Calculated properties

Au$_2$CuIn in P3m1 / DFT (PBE) (remark: doubtful) / density of electronic states g(E) within roughly 0.2 eV on either side of the Fermi level 0.248 states/eV per atom
α-copper gallium oxide, biaxially strained by +2% in the (0001) plane, cell otherwise fixed / DFT (PBEsol) / calculated direct band gap 1.464 eV [measured: CuGaO2 (Pna21): optical gap 1.47 eV (at an unstated temperature, by diffuse reflectance, on a powder)]
AlB2-type hafnium diboride, applied [1-100]–[11-20] shear of +1.5% / r2SCAN meta-GGA / density of electronic states g(E) within roughly 0.2 eV on either side of the Fermi level 0.096 states/eV per atom / intraband plasma frequency ω$_p$ (isotropic average) 4.771 eV / ρ × λ (directional average) 22.16 10⁻¹⁶ Ω m² / E$_{strain}$ 1.912 meV per atom / stress in shear 4.159 GPa
yttrium hexaboride in Pm-3m / AM05 / cell volume per atom 9.7 Å^3/atom
diniobium carbide in P-3m1 / DFT (PBE) / density of electronic states g(E) within roughly 0.2 eV on either side of the Fermi level 0.461 states/eV per atom
NaI in Fm-3m / DFT (PBE) / polycrystalline Poisson's ratio ν (Hill average) 0.267 / polycrystalline P-wave velocity 2.708 km/s / polycrystalline shear wave velocity 1.527 km/s / Debye temperature from elastic wave velocities 154.7 K [measured: Poisson's ratio 0.28, longitudinal speed of sound 2.72 km/s (298 K), transverse speed of sound 1.518 km/s (NaCl structure, polycrystal, derived from elastic constants and density, VRH average), Debye temperature 156.1 K (NaCl structure, from elastic constants)]
zincblende SiGe, -2.4% (001) biaxial strain / DFT (PBEsol) (remark: doubtful) / directionally averaged lattice thermal conductivity κ$_L$ at room temperature 100.8 W/(m·K) / lattice thermal conductivity perpendicular to the c axis at room temperature 96.26 W/(m·K) / κ$_{ph}$ ∥ c at room temperature 109.9 W/(m·K) / mean phonon thermal conductivity κ$_{ph}$ at room temperature, excluding phonon-isotope scattering 132.3 W/(m·K)
FeSi-type PtAl, at p = 7.5 GPa / LAK / cell volume per atom 14.2 Å^3/atom
PbFCl-type CaFCl, +1.5% (001) biaxial strain / r2SCAN meta-GGA / cell volume per atom 17.3 Å^3/atom [measured: unstrained CaFCl (P4/nmm): volume 17.23 Å³/atom (diffraction)]
sodium hexafluorophosphate in Fm-3m, +4.5% (001) biaxial strain / r2SCAN meta-GGA (remark: doubtful) / E$_{strain}$ 8.520 meV per atom
silicon diselenide in P3$_2$21 / DFT (PBEsol) / hole effective mass (harmonic mean over directions) 0.804 m_0 / Hill shear modulus 11.29 GPa / Hill Young's modulus E$_H$ 29.86 GPa / elastic constant C$_{11}$ 37.90 GPa / elastic constant C$_{12}$ 25.34 GPa
GeSiC$_2$ in P-4m2 / HSE06@PBE / calculated direct band gap 2.652 eV